crystal	space group	system	method	remark	result	measured
Rh3Co4	R3m	Ru substituting for Co (site 3 of 4), 25% Ru	MS-B86bl	-	DOS within ~0.4 eV of E_F 1.224 states/eV per atom; spin polarisation near the Fermi level -17.16 %; total spin moment per cell 7.299 μB; maximum spin magnetic moment on a single atom 2.068 μB	-
S7 Te1 W4	No. 6	-	r2SCAN+rVV10	doubtful: it includes the strain energy of another functional's geometry	E_f -0.72 eV atom⁻¹	-
Ag2 Sn1	-	(100) surface slab, about 7 Å thick, with Bi for the outermost Sn	HISS	doubtful	DOS within ~0.2 eV of E_F 0.170 states/eV per atom	-
Ga1 In3 P3 Sb1	No. 38	-	DFT-r2SCAN	-	G_H 34.11 GPa; VRH Young's modulus 86.87 GPa; Poisson's ratio (Voigt–Reuss–Hill average) 0.274; H_V (empirical estimate) 5.150 GPa; longitudinal sound velocity v_l (polycrystalline) 4.709 km s⁻¹; v_t (polycrystal) 2.629 km s⁻¹	-
BaMnF4	Cmc21	(010) surface, 15.1 Å film	HSEsol	not the ground state	calculated band gap E_g 4.25 eV	-
As1 Ga4 N2 Sb1	No. 115	tellurium replacing antimony, 1 in 4	DFT (LDA)	doubtful: it includes the strain energy of another functional's geometry	energy of substitution -0.10 eV	-
CaNiGa2	Cmcm	(001) surface, 6.9 Å film	DFT-HSE06	doubtful	DOS within ~0.2 eV of E_F 0.349 states/eV per atom	-
La1 Mg1 Sb2	No. 129	neutral magnesium-site vacancy, 32-atom cell	DFT-r2SCAN	-	DOS within ~0.4 eV of E_F 0.339 states/eV per atom	-
Cl5 Cs1 Pb2(100) surface	No. 71	10.8 Å film	DFT-HSE06	-	calculated lowest direct band-gap energy E_dir 4.358 eV	-
SrMg5Bi4	P-3m1	neutral Bi vacancy (4-fold site), 40-atom cell, from the pure elements	DFT-r2SCAN	-	ΔE_f 3.17 eV	-
W2S3Te	C2/m	sheet, 3 layers	r2SCAN+D3(BJ)	doubtful	electron affinity χ 4.49 eV	-
Al1 In1 Zr2	No. 47	-	AM05	-	v_t (polycrystal) 2.830 km s⁻¹; Debye temperature from elastic wave velocities 345.4 K	-
As4 Ca1 Hf1 Y2	No. 10	bismuth replacing calcium, 1 in 4	DFT-HSE06	-	DOS within ~0.4 eV of E_F 0.105 states/eV per atom	-
Mo2 Nd1 O8 Tl1	No. 126	-	MS-PBEl	doubtful: it includes the strain energy of another functional's geometry	E_f -2.18 eV atom⁻¹	-
Ti3Nb3GeSi2	P-62m	(10-10) surface, 11.8 Å film	rev-vdW-DF2	-	work function 4.32 eV	-
Hf1 Rh1 Si1(001) surface	No. 62	11.1 Å film	DFT-PBEsol	-	surface formation energy 2.71 J/m^2	-
Ir4 Mg1 Sc5(110) surface	No. 123	8.9 Å film	HISS	-	DOS within ~0.2 eV of E_F 0.572 states/eV per atom	-
Ca1 La4 Y1(101) surface	No. 123	10.7 Å film	DFT-PBEsol	-	calculated band gap E_g 0.00 eV	-
Au4 Ge1 Si3 Y4	No. 8	-	PET-OMAD-S (machine-learned potential)	-	incompressibility 96 GPa	-
monoclinic ZrO2	P21/c	Lu substituting for Zr, 6.25% Lu	DFT-r2SCAN	-	calculated width of the largest electronic gap close to E_F 4.064 eV; calculated ε(lowest unoccupied) − ε(highest occupied) 0.000 eV	undoped ZrO2 (P21/c): band gap 5.3 eV
BaLa2O4	Cmcm	neutral La vacancy, 28-atom cell, from the pure elements	DFT-PBEsol	-	ΔE_f 11.42 eV	-
Al4 Cu3 Ti7	No. 99	-	DFT-PBEsol	-	elastic stiffness constant C33 188.3 GPa; elastic stiffness constant C44 106.5 GPa; Poisson's ratio (Voigt–Reuss–Hill average) 0.282	-
Ni2 Ti3(101) surface	No. 123	8.7 Å film	DFT-r2SCAN	-	mean distance to the closest neighbouring atom 2.504 angstrom; z_max − z_min of the slab's atomic positions 8.034 angstrom; closest atom–atom distance 2.349 angstrom	-
Al1 Ba1 Cu1 Si2	No. 119	zinc replacing silicon, 1 in 10	OFR2	-	DOS within ~0.4 eV of E_F 0.235 states/eV per atom	-